Simulation summary

When Ruddlesden-Popper Fe3O10Sr4 is calculated with r²SCAN+U, the atomic volume is 12 A^3/atom.
When HgMg2Se4Zn in I-42m, No. 121 is calculated with the Wannier-Mott model (on r²SCAN's masses and permittivity) (remark: by the Wannier-Mott model), the S1 exciton binding energy on the G₀W₀ band structure is 0.0426 eV.
We ran r2SCAN on the AlBa3F9(111) surface in Pnma, No. 62 and found that its specific surface energy is 0.5 J/m^2.
We ran r2SCAN on ZnSnAs2 in R-3m and found that its atomic volume is 21 A^3/atom. In experiments on ZnSnAs2 (I-42d), the volume is 25.04 Å³/atom (diffraction).
We ran r2SCAN on Co2Fe3 in R-3m, No. 166 and found that its total magnetic moment per atom is 2.4 μB per atom.
We ran r²SCAN+rVV10 on Ge3Te4 in R-3m, No. 166 and found that its elastic shear modulus is 7 GPa and its Young's modulus is 19 GPa.
We ran HSE06 on Li2FeTiO4 in Cm and found that its calculated smallest direct band-gap energy Eg,dir is 1.37 eV.
When orthorhombic perovskite H3MgNa is calculated with r2SCAN, the formation energy is -0.3 eV per atom. Experimentally, H3MgNa (Pnma) has a formation enthalpy of -145 kJ/mol (from hydrogen's equilibrium pressures).
We ran r2SCAN on NbRu2 in P63/mmc, No. 194 and found that its atomic volume is 15 A^3/atom.
We ran r2SCAN on Co3Pd in P63/mmc, No. 194 and found that its formation energy is 0.0 eV per atom.
When CoNb3S6 in P6322 is calculated with r2SCAN, the formation energy is -1.2 eV per atom.
When α-FeNaO2 is calculated with r²SCAN+U, the formation energy is -1.8 eV per atom. In experiments on it, the formation enthalpy is -698 kJ/mol (trigonal, 298 K).
We ran r2SCAN on Ge5Ni3Sc2 in Cmc21, No. 36 and found that its elastic shear modulus is 54 GPa and its Young's modulus is 141 GPa.
When the Al2Ge2La3(001) surface in Immm, No. 71 is calculated with r2SCAN, the vacuum work function is 2.3 eV.
When triclinic CuWO4 in P-1 is calculated with r2SCAN, the crystal density is 7.74 g/cc, the formation energy with respect to competing phases is 4 meV atom⁻¹ and the crystal binding energy relative to isolated atoms is 5.67 eV per atom. When it is measured, the density is 7.5 g/cm³ (298 K).
When Ce2H2Pb in I4/mmm, No. 139 is calculated with r2SCAN, the incompressibility is 54 GPa.